Calculated properties

Mn3Co3Ni2N2 (space group P-4m2); optB88-vdW; total magnetic moment per atom: 1.0 μB per atom
Hg (space group P6/mmm, No. 191); optB88-vdW; cell volume per atom: 29 Å³ per atom; vs experiment: Hg (P21/c): volume = 45.13 Å³/atom (diffraction)
cubic SrTiO3 (space group Pm-3m), -3% biaxial strain in the (111) plane; GW (G0W0 from PBE); calculated direct gap Eg,dir: 3.537 eV; vs experiment: unstrained SrTiO3 (cubic perovskite, Pm-3m): smallest direct gap = 3.75 eV (Γ-Γ)
intermetallic WMoCo6 (space group P4/mmm, No. 123); EAM (force field); cell volume per atom: 12 Å³ per atom
tantalum vanadium nitride (TaVN2) (space group P-6, No. 174), -1.5% uniaxial deformation along [1-100]; SevenNet-0 (machine-learned potential); strain-induced change in total energy: 0.360 meV/atom; uniaxial stress (tension positive): -0.759 GPa
RbAu (space group Pm-3m); DFT (PBE); calculated band gap: 0.4 eV
ScInSTe2, 2D slab, isotropic in-plane strain of -2%; HSE06 hybrid DFT; calculated band gap: 0.6 eV
FeGaBa2O4F2 (space group I4/mmm, No. 139); DFT-LDA; E_f: -2.7 eV per atom
magnesium tantalum oxide (MgTa2O6) (space group P-42_1m, No. 113); SevenNet-0 (machine-learned potential) (remark: without LO-TO splitting); highest phonon wavenumber at q = 0 (without LO–TO splitting): 863 cm⁻¹
aluminum indium nitride (AlInN2) (space group P4/mmm, No. 123); DFT (PBE); lowest q = 0 optical phonon frequency ν_opt (minus sign if imaginary): -163.1 cm⁻¹
ZnTlGaO4 (space group R3m), at 4.5 GPa; WC; cell volume per atom: 12 Å³ per atom
InGaAl2AsSb3 (space group Pm), +1% uniaxial strain along [010]; r2SCAN meta-GGA; cell volume per atom: 29 Å³ per atom